1. monoclinic Mn2VZrHf2Si4 (Cm): hybrid DFT (HSE06) atomic volume 15.1 A^3/atom
2. trigonal CrMnHfO6 (P312): MACE-MPA-0 (machine-learned potential) atomic volume 10.8 A^3/atom
3. Sr2HfNiO6 (P4/mmm), -2.25% biaxial strain in the (110) plane: DFT-PBEsol atomic volume 12.0 A^3/atom
4. tetragonal ZnCd2Mg3Se6 (P-4m2): DFT (LDA) atomic volume 25.8 A^3/atom
5. NdAs2O4Cl (P4/mmm): MACE-MPA-0 (machine-learned potential) atomic volume 15.0 A^3/atom
6. Hf3Ru2Fe (P4/mmm), at 12 GPa: DFT (r2SCAN) atomic volume 15.5 A^3/atom
7. trigonal MoW2S2Se4 (P3m1): rev-vdW-DF2 atomic volume 20.2 A^3/atom
8. tetragonal In5PBi2Sb2 (I-4m2): DFT-PBEsol atomic volume 33.8 A^3/atom
9. rhombohedral PbMgSSe (R3m), +1.2% uniaxial strain along [0001]: DFT-PBEsol atomic volume 23.0 A^3/atom
10. tetragonal NiFeRh2Zr8 (P4212): MACE-MPA-0 (machine-learned potential) atomic volume 19.5 A^3/atom
11. rhombohedral Ir3MnO8 (R-3m), +2% uniaxial strain along [11-20]: rev-vdW-DF2 atomic volume 11.7 A^3/atom
12. rhombohedral Ga2BaB2O7 (R32): N12 atomic volume 15.4 A^3/atom; vs expt.: Ga2BaB2O7 (Cmcm): volume = 12.36 Å³/atom (diffraction)